Q: What does GGA-PBE give for rutile tungsten dioxide in P42/mnm?
A: The average volume per atom is 11 Å³/atom.
Experiment gives WO2 (P21/c) a volume of 11.09 Å³/atom (diffraction).

Q: What does SevenNet-0 (machine-learned potential) give for Er2CuAl3 in R-3m (-0.8% [0001] uniaxial strain)?
A: The average volume per atom is 19 Å³/atom.

Task: estimate the PET-OMat-S (machine-learned potential) result for spinel cadmium chromium sulfide in Fd-3m (under biaxial strain of +0.5% in the (001) plane).
Answer: average volume per atom 20 Å³/atom
Experiment gives unstrained CdCr2S4 (Fd-3m) a volume of 19.05 Å³/atom (diffraction).

Task: estimate the vdW-DF-cx result for WMoN2 in Pmm2 (-0.75% uniaxial strain along [100]).
Answer: average volume per atom 10 Å³/atom

Q: What does GGA-PBEsol give for AuScO2 in P63/mmc (+3% biaxial strain in the (0001) plane)?
A: The average volume per atom is 14 Å³/atom.

Task: estimate the GGA-PBE result for CaCo4O8 in R-3m.
Answer: average volume per atom 12 Å³/atom

Task: estimate the PET-OMat-S (machine-learned potential) result for MgTe (magnesium telluride) in P63mc (under 4.5 GPa).
Answer: average volume per atom 31 Å³/atom

Task: estimate the rev-vdW-DF2 result for Mo2S2TeSe in P3m1 (+1% uniaxial strain along [11-20]).
Answer: average volume per atom 20 Å³/atom

Q: What does GFN1-xTB (tight binding) give for RuCo3NiSi10 in Cm (under 8 GPa)?
A: The average volume per atom is 14 Å³/atom.

Task: estimate the GGA-PBE result for PtPdAuIn in Pmm2 (under biaxial strain of -0.5% in the (001) plane).
Answer: average volume per atom 17 Å³/atom

Q: What does GGA-PBEsol give for ordered Cd0.125Zn0.875S0.75Te0.25 in P3m1?
A: The average volume per atom is 22 Å³/atom.

Q: What does GFN1-xTB (tight binding) give for CoPdNi2Si8 in Cm (under 6 GPa)?
A: The average volume per atom is 14 Å³/atom.

Task: estimate the DFT-LDA result for FeNiB2 in Amm2.
Answer: average volume per atom 8 Å³/atom

Q: What does rev-vdW-DF2 give for HfSnSe4 in P-3m1 (under 3 GPa)?
A: The average volume per atom is 24 Å³/atom.

Task: estimate the GGA-PBEsol result for ordered In0.5Ga0.5P0.5As0.5 in I212121 (-1.5% [010] uniaxial strain).
Answer: average volume per atom 24 Å³/atom

Q: What does GGA-PBEsol give for lonsdaleite (carbon) in P63/mmc (under biaxial strain of +2% in the (0001) plane)?
A: The average volume per atom is 6 Å³/atom.
Experiment gives unstrained C (P63/mmc) a volume of 5.56 Å³/atom (diffraction).

Q: What does r²SCAN give for Sr2SnTiO6 in Pmm2?
A: The average volume per atom is 13 Å³/atom.

Q: What does r²SCAN+D3(BJ) give for HfSSe in P-3m1 (P-3m1 configuration, 38% heteroatomic pairs)?
A: The average volume per atom is 24 Å³/atom.

Q: What does GGA-PBEsol give for ordered Mg0.5Zn0.5WO4 in P2 (+2.4% [001] uniaxial strain)?
A: The average volume per atom is 11 Å³/atom.

Q: What does PET-OMAD-S (machine-learned potential) give for Pb2ZnCl6 in I4/mmm?
A: The average volume per atom is 23 Å³/atom.

Task: estimate the GGA-PBE result for GeSi3 in R3m (-1.5% biaxial strain in the (0001) plane).
Answer: average volume per atom 21 Å³/atom

Q: What does MACE-MPA-0 (machine-learned potential) give for NbP (niobium phosphide) in I41md (under biaxial strain of -0.5% in the (001) plane)?
A: The average volume per atom is 15 Å³/atom.

Q: What does GGA-PBEsol give for Li4CaMgSi2 in R3m (-1% biaxial strain in the (0001) plane)?
A: The average volume per atom is 18 Å³/atom.

Q: What does PET-OMAD-S (machine-learned potential) give for ordered Zr0.5Ti0.5 in P-3m1?
A: The average volume per atom is 20 Å³/atom.